With GW (G0W0 from PBE), we obtain for ordered GaAs0.75P0.25 (space group P-43m, cubic) a calculated band gap of 1.21 eV. Experiment gives GaAs0.75P0.25 (alloy, F-43m) a band gap of 1.72 eV (film, photoluminescence).

Calculations on Hf4ScN5 (001) (space group I4/m, tetragonal) (film thickness 6.8 Å) with DFT (PBE) yield a calculated band gap of 0.00 eV.